- Fe₂RhPd [P4/mmm]: MACE-MPA-0 (machine-learned potential) (remark: not the ground state) formation energy from the elements -0.03 eV per atom
- Li₂CSe₃ [C2/m]: HSE06@PBE (remark: doubtful: the step to a band edge, which was taken from another method's bands, may not hold here) calculated band gap 1.04 eV
- titanium aluminide [Cmcm], at the lattice parameters of HfAl: r²SCAN average nearest-neighbor distance ⟨d_NN⟩ 2.743 Å, mean bond length between the Ti site and its 13 nearest neighbours 3.063 Å
- cubic GeTe [Fm-3m]: B3LYP (remark: doubtful: the step to a band edge, which was taken from another method's bands, may not hold here) calculated lowest direct bandgap 0.802 eV
- ordered Ga₀.₅Al₀.₅N [P3m1], +3% isotropic strain within the (0001) plane: GGA-PBE volume 11.7 Å³ per atom
- PbAl₂HfO₆ [R32]: GGA-PBE electron effective mass m* 0.89 m₀
- Ba₂ZrSnO₆ [P4/mmm]: vdW-DF-C09 electron effective mass m* 0.29 m₀
- Hf₂WCrN₂ [P4mm]: PET-OMat-S (machine-learned potential) elastic constant C44 114.4 GPa, Poisson's ratio from the Hill-averaged bulk and shear moduli 0.273, longitudinal acoustic velocity (polycrystalline average) 5.675 km s⁻¹, polycrystalline transverse sound velocity 3.170 km s⁻¹, Debye temperature from elastic constants 451.2 K
- cubic diamond (carbon), -2% isotropic strain within the (001) plane: GGA-PBEsol strain energy E_s 17.40 meV/atom, mean in-plane normal stress in the tension-positive convention -25.25 GPa
- ordered Ta₀.₈Nb₀.₂C [R3̄m]: PET-MAD-S 1.6 (machine-learned potential) formation energy from the elements -0.73 eV per atom
- ScTiN₂ [P4/mmm], 22% unlike-species pairs, P4/mmm ordering: GGA-PBEsol D(E) averaged from about 0.4 eV below to about 0.4 eV above E_F 0.271 states/eV per atom
- CuPdSn [I4/mmm]: GGA-PBEsol volume 16.3 Å³ per atom
- 1T-titanium ditelluride, +1% isotropic strain within the (0001) plane: PBE+D3(BJ) (0001) out-of-plane strain -0.635 %
- BST50 [R3m]: rigid-ion Morse (force field) (remark: doubtful) volume 12.5 Å³ per atom
- Ta₂WMoS₈ [Pmm2], +0.8% strain applied along the [100] axis: PBE+D3(BJ) lattice parameter a 3.258 Å, lattice constant b 11.96 Å, cell length c 5.597 Å, mass per unit volume 6.840 g cm⁻³, average nearest-neighbor distance ⟨d_NN⟩ 2.422 Å, minimum first-shell coordination distance d_min of Ta 2.445 Å
- CdGeCS [Pmm2]: GGA-PBE volume 18.5 Å³ per atom
- ScGe₂SbS₅ [P3m1], -2% isotropic strain within the (0001) plane: rev-vdW-DF2 strain energy E_s 6.912 meV/atom, mean in-plane normal stress in the tension-positive convention -2.557 GPa
- FeMn₂O₄ [Imm2]: PBE+U lattice parameter a 6.197 Å, lattice constant b 6.289 Å, cell length c 8.334 Å
- ordered ZrS₀.₅Se₁.₅, atomically thin sheet, at the lattice parameters of Mo₂SSe₃: GGA-PBE (remark: doubtful) D(E) averaged from about 0.2 eV below to about 0.2 eV above E_F 0.525 states/eV per atom
- ordered Mo₀.₇₅W₀.₂₅S₂ [Pmm2], -0.8% isotropic strain within the (010) plane: PBE+D3(BJ) first-shell Mo bond distance (max.) 2.400 Å, (010) out-of-plane strain 0.277 %
- V₂NiP₃ [C2/m]: GGA-PBE formation energy from the elements -0.68 eV per atom
- wurtzite lithium bromide [P6₃mc]: GGA-PBEsol volume 24.5 Å³ per atom [lab value: LiBr (Fm-3m): volume = 20.81 Å³/atom (diffraction)]
- tantalum monocarbide [P6₃/mmc], 10 GPa: r²SCAN D(E) averaged from about 0.2 eV below to about 0.2 eV above E_F 0.351 states/eV per atom
- Li₂TiWO₆ [R3]: vdW-DF-cx volume 10.1 Å³ per atom